PBE+D3(BJ) gives Be3MgO4 (I-42m, No. 121) (-1% biaxial strain in the (100) plane) a calculated minimum direct energy gap of 5.946 eV.

optB88-vdW gives In2O3 (Pbcn, No. 60) a calculated minimum direct energy gap of 0.792 eV. When In2O3 (bixbyite, Ia-3) is measured, the band gap is 2.9 eV (direct).

PBE predicts that Li2TaNbO6 (R3) (-1% uniaxial strain along [0001]) has a calculated minimum direct energy gap of 3.473 eV.

HSE06@PBE gives GeSi3O8 (C2/m, No. 12) a calculated minimum direct energy gap of 5.943 eV.

LDA (VWN) predicts that PbSnCl4 (R-3m) has a calculated minimum direct energy gap of 2.533 eV.

PBEsol predicts that SiGeO4 (Cmmm, No. 65) (on the lattice of TiGeO4) has a calculated minimum direct energy gap of 1.061 eV.

HSE06@PBE gives SrIn2Se4 (Cccm, No. 66) a calculated minimum direct energy gap of 2.614 eV.

HSEsol gives Ba3ZrTi2O9 (Pmm2, No. 25) a calculated minimum direct energy gap of 4.016 eV.

HSE03 gives AlAsO4 (P3121, No. 152) (+2% biaxial strain in the (0001) plane) a calculated minimum direct energy gap of 5.427 eV.

GW (G₀W₀@PBE) gives Na2CuClBr2 (P3m1) a calculated minimum direct energy gap of 3.044 eV.

HSE06@PBE predicts that PtPdSe3S (P21, No. 4) (-1.5% uniaxial strain along [010]) has a calculated minimum direct energy gap of 1.589 eV.

PBE+D3(BJ) predicts that In3GaSe4 (P3m1, No. 156) (-1.5% uniaxial strain along [1-100]) has a calculated minimum direct energy gap of 0.416 eV.

GW (G₀W₀@PBE) gives TaNbO5 (Pm, No. 6) (-0.75% uniaxial strain along [100]) a calculated minimum direct energy gap of 3.587 eV.

PBE predicts that ScGa2AlN4 (Pm) (-2% uniaxial strain along [010]) has a calculated minimum direct energy gap of 2.550 eV.

rev-vdW-DF2 predicts that Ba2CdB6O12 (R-3, No. 148) (+4.5% shear strain between [1-100] and [0001]) has a calculated minimum direct energy gap of 4.532 eV.

PBEsol gives HfTi3O8 (C222, No. 21) a calculated minimum direct energy gap of 2.265 eV.

HSE06+D3(BJ) gives GaBNAs (P-6m2, No. 187) a calculated minimum direct energy gap of 0.485 eV.

HSE06@PBE gives AsNbO4 (P-1) a calculated minimum direct energy gap of 3.828 eV.

PW91 gives cubic BaTiO3 a calculated minimum direct energy gap of 1.880 eV. Measurements on it find a band gap of 3.41 eV (thermal gap from high-temperature equilibrium conductivity (above 600 C), conductivity minimum vs PO2).

PBE gives Cs2SeBr6 (Fm-3m) a calculated minimum direct energy gap of 1.806 eV.

LDA (VWN) gives MgZnO2 (P3m1, No. 156) (+1.5% biaxial strain in the (11-20) plane) a calculated minimum direct energy gap of 1.563 eV. In the lab, MgZnO2 (alloy, P63mc) shows a band gap of 4.5 eV (film).

PBEsol0 gives YSc2Ga2N5 (Imm2, No. 44) (on the lattice of YSc2In2N5) a calculated minimum direct energy gap of 2.371 eV.

GW (G₀W₀@PBE) predicts that ScBN2 (R3m, No. 160) has a calculated minimum direct energy gap of 3.662 eV.

PBEsol gives trirutile MgTa2O6 (+0.8% uniaxial strain along [001]) a calculated minimum direct energy gap of 2.939 eV. As measured, unstrained MgTa2O6 (P42/mnm) has a band gap of 4.28 eV (absorption edge in optical transmission).

HSE06@PBE gives Ca2CdSnF8 (P4mm, No. 99) a calculated minimum direct energy gap of 4.253 eV.

HSE06@PBE predicts that wurtzite BAs (P63mc, No. 186) (+1% biaxial strain in the (0001) plane) has a calculated minimum direct energy gap of 2.608 eV. In experiments on unstrained BAs (zinc blende, F-43m), the smallest direct gap is 4.12 eV (300 K, spectroscopic ellipsometry).

HSE06 gives a sheet of GeBi2S4 a calculated minimum direct energy gap of 0.865 eV.

LDA predicts that CdZnS2 (R3m) has a calculated minimum direct energy gap of 1.137 eV.

PBE predicts that rock-salt MgS (Fm-3m) (at 2.5 GPa) has a calculated minimum direct energy gap of 3.868 eV.

WC predicts that Pb3Cd2Se5 (C2/m) has a calculated minimum direct energy gap of 1.156 eV.

HSE06 predicts that hexagonal HgO has a calculated minimum direct energy gap of 2.416 eV.

PW91 gives LaLuAl2O6 (P4/mmm, No. 123) a calculated minimum direct energy gap of 3.595 eV.